DFT results

LDA run on orthorhombic VIr (remark: without LO-TO splitting) finished: highest optical phonon frequency at Γ = 342 cm⁻¹
r2SCAN+D3(BJ) run on tetragonal SrLa₂O₂F₄ [I4/mmm] (remark: without LO-TO splitting) finished: highest optical phonon frequency at Γ = 557 cm⁻¹
PBEsol run on monoclinic Si₇C [Pm], at the lattice parameters of Ge₇C (remark: without LO-TO splitting) finished: highest optical phonon frequency at Γ = 608 cm⁻¹
rVV10 run on black phosphorus (P), -2.25% [100] uniaxial strain, lateral dimensions fixed (remark: without LO-TO splitting) finished: highest optical phonon frequency at Γ = 468 cm⁻¹; vs observed: unstrained P (orthorhombic A17 black phosphorus, Cmce): highest zone-centre phonon 467 cm⁻¹ (Raman)
HISS run on monoclinic SrAu₂Ga [C2/m], at the lattice parameters of SrCu₂Ga (remark: without LO-TO splitting) finished: highest optical phonon frequency at Γ = 223 cm⁻¹
SevenNet-0 (machine-learned potential) run on Heusler TiCo₂Al (remark: without LO-TO splitting) finished: highest optical phonon frequency at Γ = 223 cm⁻¹
PET-OMat-S (machine-learned potential) run on La2Rh3Ge [R-3m], -4.5% biaxial strain in the (0001) plane (remark: without LO-TO splitting) finished: highest optical phonon frequency at Γ = 258 cm⁻¹
r2SCAN run on NiCo5 [P2/m] (remark: without LO-TO splitting) finished: highest optical phonon frequency at Γ = 280 cm⁻¹
PET-OMat-S (machine-learned potential) run on trigonal Si₇Ge₉ [P3m1], +2.4% [0001] uniaxial strain, lateral dimensions fixed (remark: without LO-TO splitting) finished: highest optical phonon frequency at Γ = 458 cm⁻¹
HSE06 run on beta-MoB [Cmcm], +1.2% biaxial strain in the (100) plane (remark: without LO-TO splitting) finished: highest optical phonon frequency at Γ = 665 cm⁻¹
r2SCAN run on tetragonal PtNiCuAl₃ [P4mm] (remark: without LO-TO splitting) finished: highest optical phonon frequency at Γ = 372 cm⁻¹
PBEsol run on hexagonal Zn₅Si [P6̄2m] (remark: without LO-TO splitting) finished: highest optical phonon frequency at Γ = 222 cm⁻¹
HSE06 run on V6RhNi [Pm-3] (remark: without LO-TO splitting) finished: highest optical phonon frequency at Γ = 325 cm⁻¹
r2SCAN run on full-Heusler TaFe₂Al, at 4 GPa (remark: without LO-TO splitting) finished: highest optical phonon frequency at Γ = 358 cm⁻¹
PBEsol run on cubic WPt₃ [Pm3̄m], at the lattice parameters of WNi₃ (remark: without LO-TO splitting) finished: highest optical phonon frequency at Γ = 302 cm⁻¹
WC run on rhombohedral ScInS₂ [R3̄m] (remark: without LO-TO splitting) finished: highest optical phonon frequency at Γ = 317 cm⁻¹